First-principles data

tungsten disulphide, free-standing 2D crystal, biaxial in-plane strain ε = -1%
functional: HSE06
E_vac − E_VBM: 6.05 eV

tetragonal SrCa2F6 in I4/mmm, (001)-plane biaxial strain: -1%
functional: r2SCAN+D3(BJ)
remark: without LO-TO splitting
maximum zone-center phonon frequency (no LO-TO splitting): 424 cm-1

TiWAl in P-6m2
functional: EAM (force field)
softest optical mode frequency at q = 0 (negative if unstable): -104.7 cm-1

beta-NaFeO2-type zinc germanium nitride, (001)-plane biaxial strain: -1.5%
functional: PBEsol
calculated band gap: 1.81 eV
expt.: unstrained ZnGeN2 (Pna21): band gap 3.2 eV (powder, diffuse reflectance at room temperature)

antiperovskite Co3SnC, FM state
functional: PBEsol
a-axis length: 3.800 Å
mass per unit volume: 9.309 g/cm³
nearest-neighbor distance averaged over all atoms: 2.057 Å
expt.: Co3SnC (Pm-3m): a = 3.812 Å (298 K, powder X-ray diffraction)

Janus SnSSe in P3m1
functional: PBE+D3(BJ)
calculated minimum vertical band gap: 1.226 eV

orthorhombic nickel monosilicide in Pmmn
functional: PET-OMat-S (machine-learned potential)
V/N: 11.6 Å³ per atom
expt.: NiSi (Pnma): volume 12.15 Å³/atom (diffraction)

orthorhombic Hf2ZrCrN4 in Pmm2
functional: r2SCAN
DOS near EF (about ±0.2 eV): 0.353 states/eV per atom
degree of spin polarisation around EF: 14.93 %
highest spin moment of any atom: 2.983 Bohr magnetons

rhombohedral ZrTaNb2N4 in R-3m, P = 8 GPa
functional: PBEsol
volumetric change: -2.360 %

cubic ordered In0.75Ga0.25Sb in P-43m
functional: PBE
empirical Vickers hardness estimate: 3.025 GPa
polycrystalline longitudinal sound velocity: 3.481 km s⁻¹
aggregate shear-wave velocity VS: 1.932 km s⁻¹
Debye characteristic temperature from elastic data: 196.1 K

tetragonal ScHfCu2 in P4/mmm, +1% uniaxial deformation along [100]
functional: LDA
softest optical mode frequency at q = 0 (negative if unstable): 115.1 cm-1

orthorhombic Pd2Ag3Cu2Ga in Pmmm, constrained to the Ni2Ag3Cu2Ga lattice
functional: PBE
electronic density of states at the Fermi level N(EF): 0.217 states/eV per atom

hexagonal W2Mn3Si in P63/mmc, -1.2% uniaxial deformation along [0001]
functional: PBEsol
net spin moment: 0.63 μ_B/atom

tetragonal K2HF in P4/mmm, (110)-plane biaxial strain: +3%
functional: r2SCAN
softest optical mode frequency at q = 0 (negative if unstable): 86.01 cm-1
mean high-frequency relative permittivity: 2.213
static refractive index n(0) averaged over directions: 1.488

tetragonal LaMn2Ge2 in I4/mmm, ISPIN = 1
functional: revPBE
DOS near EF (about ±0.4 eV): 1.394 states/eV per atom

InCoF4 in P-43m
functional: PBE
net spin moment: 0.37 μ_B/atom